PET-OMat-S (machine-learned potential) gives InTaNi2 (P4/mmm, no. 123) (remark: without LO-TO splitting) a top zone-centre optical mode of 210 cm⁻¹.
GW (G0W0 from PBEsol) predicts that LiScSn2O6 (R3, no. 146) has a calculated energy band gap of 4.24 eV.
rVV10 predicts that C2H6Cl2SO (P2_1, no. 4) (at p = 2 GPa) has a calculated Eg (direct) of 2.289 eV.
PET-OMat-S (machine-learned potential) gives Cs2MnF6 (P-3m1, no. 164) (-2% (0001) biaxial strain) a mean atomic volume of 19.0 Å³ per atom.
PBE+U predicts that βII-Li2MnSiO4 has a lattice constant a of 6.369 Å, a cell parameter along the b axis of 5.426 Å and a lattice parameter c of 5.035 Å. As measured, it has a = 6.31, b = 5.394, c = 5.019 Å (powder, on the paper's own axes).
PBEsol predicts that CrRuFe2 (P4/mmm, no. 123) (remark: doubtful) has a crystal density of 9.661 g/cm³, a mean nearest-neighbour distance of 2.509 Å, a lattice constant a of 3.548 Å, a lattice parameter c of 3.615 Å and a mean distance d_avg of the 12 nearest atoms from the Cr site of 2.525 Å.
r2SCAN gives TaNb2Mn3 (P4/mmm, no. 123) a mean atomic volume of 14.2 Å³ per atom.
rev-vdW-DF2 predicts that HfTi3MoTe10 (P3m1, no. 156) has an electronic DOS in a window of about ±0.4 eV centered on the Fermi energy of 0.567 states/eV per atom.
N12-SX gives Mg2MnWO6 (P2_1/c, no. 14) (collinear AFM, moments changing sign from one (001) plane to the next) a net spin moment of 0.00 μB/atom.
LDA predicts that CoRu2Cu (P4/mmm) has an electronic DOS in a window of about ±0.2 eV centered on the Fermi energy of 1.255 states/eV per atom, a mean carrier speed at the Fermi energy of 3.208 10⁵ m/s, a spin polarization P close to the Fermi level of -9.49 % and a largest atomic spin magnetic moment of 0.539 Bohr magnetons.
PBEsol predicts that Y2MnNi4P3 (P-4m2, no. 115) has an electronic DOS in a window of about ±0.2 eV centered on the Fermi energy of 0.605 states/eV per atom, a spin polarization P close to the Fermi level of 0.40 %, a GH of 73.68 GPa, a modulus of elasticity (Hill average) of 191.2 GPa, a C11 of 256.1 GPa and a C12 of 91.90 GPa.
PBEsol predicts that Li3VSSe3 (R3m) has a crystal density of 2.562 g/cm³, a mean nearest-neighbour distance of 2.295 Å, a lattice constant a of 8.429 Å, a lattice parameter c of 10.77 Å and a mean distance d_avg of the 4 nearest atoms from the V site of 2.244 Å.
MS0 gives Mo3VSe8 (Imm2, no. 44) an electronic DOS in a window of about ±0.4 eV centered on the Fermi energy of 0.325 states/eV per atom.
r2SCAN predicts that Hf6CrSn2 (P-62m, no. 189) (+3.6% (10-10) biaxial strain) has an electronic DOS in a window of about ±0.2 eV centered on the Fermi energy of 0.710 states/eV per atom, an energy relative to the unstrained structure of 17.59 meV per atom and a mean in-plane normal stress in the tension-positive convention of 4.719 GPa.
rSCAN predicts that BiO2 (P4_2/mnm, no. 136) (starting from the Imma phase) has an electronic DOS in a window of about ±0.4 eV centered on the Fermi energy of 0.341 states/eV per atom.
r2SCAN+D3(BJ) gives BiNO2F6 (Cmmm, no. 65) an effective mass of electrons of 0.92 m₀.